YGa12 (Fm-3m, no. 225) was studied in OFR2, where its cell volume per atom equals 22 Å³ per atom.
ScTaO4 (Pnc2, no. 30) was studied in HSE, where its calculated bandgap energy equals 5.2 eV.
ordered K0.5Na0.5NbSe3 (Cmm2, no. 35) was studied in GGA-PBEsol, where its lowest zone-center optical phonon frequency (negative if imaginary) equals 44.14 cm^-1.
ordered Mg1.5Cd0.5Hf2Ni3 (Pm, no. 6) was studied in r²SCAN, where its mean first-shell distance ⟨R⟩ for the Ni site equals 2.771 Å.
CaNiGa6 (P4/mmm, no. 123) was studied in MACE-MPA-0 (machine-learned potential), where its elastic constant C44 equals 29.39 GPa, its ν_H equals 0.283, its aggregate compressional wave velocity V_P equals 4.144 km/s, its speed of sound (shear waves, polycrystal) equals 2.281 km/s and its Debye temperature (elastic) equals 286.3 K.
Yb3Ag2HgGe3 (Amm2, no. 38) was studied in r²SCAN (remark: doubtful: the average over energy may be far from the value at the Fermi level itself, and can even change the other way), where its near-Fermi-level density of states (DOS, window half-width ≈ 0.4 eV) equals 4.482 states/eV per atom.
Within r²SCAN, NiAlSn (F-43m) (on the lattice of NiAlGe) (remark: doubtful: differences from other cells or methods may come from unequal k-meshes, smearings or other settings) is found to have a polycrystalline shear modulus in the Voigt-Reuss-Hill approximation of 68.57 GPa, a VRH Young's modulus of 187.3 GPa, an elastic constant C11 of 336.6 GPa, an elastic constant C12 of 180.5 GPa and an elastic constant C44 of 62.87 GPa.
Within M06-SX, ordered BaS0.25Se0.75 (Cmmm, no. 65) is found to have a calculated min. direct gap of 2.968 eV and a hole eff. mass (directional harmonic avg.) of 0.510 m₀.
Within r²SCAN, Cs2KHSe2O8 (C2/m, no. 12) is found to have a CBM effective mass of 0.57 m₀.
Within PET-OMAD-S (machine-learned potential), BeHgGe2As4 (P1, no. 1) is found to have a heat of formation of 0.0 eV/atom.
When K2UO4 (I4/mmm) is measured, the volume is 17.62 Å³/atom (diffraction). K2UO4 (I4/mmm, no. 139) was studied in MACE-MPA-0 (machine-learned potential), where its cell volume per atom equals 18 Å³ per atom.
Within HSE, MgZrRuRh (P-42m) is found to have a calculated bandgap energy of 0.0 eV.
Within r²SCAN, LiZrRhGe (F-43m, no. 216) is found to have a heat of formation of -0.8 eV/atom.
Within evGW@r²SCAN, ordered In0.625Ga0.375Se (Pm, no. 6) is found to have a calculated min. direct gap of 1.823 eV.
Ga8N2AsP3Sb2 (C2) was studied in HSE, where its calculated bandgap energy equals 1.5 eV.
Co6LiZnGa4 (I4/mmm, no. 139) was studied in r²SCAN, where its cell volume per atom equals 11 Å³ per atom.
PtCuO2 (R-3m, no. 166) was studied in GGA-PBEsol (remark: doubtful), where its Fermi velocity averaged over the Fermi surface equals 3.382 10⁵ m/s.
Within GGA-PBEsol, beta-NaN3 (remark: without LO-TO splitting) is found to have a top zone-centre optical mode of 2251 cm^-1.
Pb3Hg2S5 (C2/m, no. 12) was studied in GGA-PBEsol, where its cell volume per atom equals 24 Å³ per atom.
VIr4Co3 (I4/mmm, no. 139) was studied in r²SCAN (remark: doubtful), where its speed of sound (shear waves, polycrystal) equals 3.019 km/s and its Debye temperature (elastic) equals 424.5 K.
Within HSE, CeSb5 (C2/m, no. 12) is found to have a calculated bandgap energy of 0.0 eV.
Within r²SCAN+D3(BJ), V2Pt3S6Se4 (P3m1, no. 156) (using the Nb2Pt3S6Se4 cell parameters) is found to have a mean nearest-neighbour distance of 2.440 Å and an average distance from the V site to its 6 nearest neighbors of 2.473 Å.
Cs5AuO2Te (P4/mmm, no. 123) was studied in GGA-PBEsol, where its calculated bandgap energy equals 1.2 eV.
RuNi6Cu5 (Immm, no. 71) was studied in GGA-PBEsol, where its cell volume per atom equals 11 Å³ per atom.
Al3B3Sb4As2 (P3m1, no. 156) (-0.8% (0001) biaxial strain) was studied in HSE, where its cell volume per atom equals 21 Å³ per atom.
ZrMg2Ga (I4/mmm, no. 139) was studied in HSE (remark: without LO-TO splitting), where its top zone-centre optical mode equals 308 cm^-1.
Zr3Pt2NiSi3 (P3m1) (on the lattice of Ti3Pt2NiSi3) was studied in HSE, where its calculated min. direct gap equals 1.831 eV and its hole eff. mass (directional harmonic avg.) equals 1.290 m₀.
HfPd9Si2 (P4/mmm) was studied in LDA, where its heat of formation equals -0.6 eV/atom.
Ca2Hf2S3O3 (Fmm2, no. 42) was studied in r²SCAN, where its heat of formation equals -2.8 eV/atom.
Within r²SCAN, Ta2WAl (P4/mmm, no. 123) is found to have a near-Fermi-level density of states (DOS, window half-width ≈ 0.2 eV) of 0.492 states/eV per atom, a Fermi velocity averaged over the Fermi surface of 3.838 10⁵ m/s, a polycrystalline shear modulus in the Voigt-Reuss-Hill approximation of 94.27 GPa, a VRH Young's modulus of 245.8 GPa, an elastic constant C11 of 291.0 GPa and an elastic constant C12 of 179.4 GPa.
ordered Cu2Zn0.5Cd0.5AlTe4 (Amm2, no. 38) (+1% biaxial (001) strain at constant perpendicular cell length) was studied in r²SCAN, where its near-Fermi-level density of states (DOS, window half-width ≈ 0.4 eV) equals 0.489 states/eV per atom, its energy difference ΔE with respect to the unstrained lattice equals 1.908 meV atom⁻¹ and its average of the two in-plane principal stresses (tension taken as positive) equals 1.069 GPa.
Within SevenNet-l3i5 (machine-learned potential), Hf5C4O (R-3m, no. 166) is found to have a heat of formation of -1.3 eV/atom.